KAuCl4 (space group C2/c) by PET-OMAD-S+D3(BJ) (machine-learned potential) → formation energy -1.02 eV per atom [experimental value: KAuCl4 (P21/c): formation enthalpy = -609 kJ/mol, or -1.052 eV/atom (isoperibol solution calorimetry)]
Sn2Mg2Sr (space group #139) by TASK → density of states within about 0.4 eV of the Fermi level 0.225 states/eV per atom
InBiAs2 (space group #160) by PBEsol → formation energy 0.04 eV per atom
Sc4Hf2TlIn (space group P4/mmm), 2 + 2 superlattice by HSE06 → volume 23.1 Å³ per atom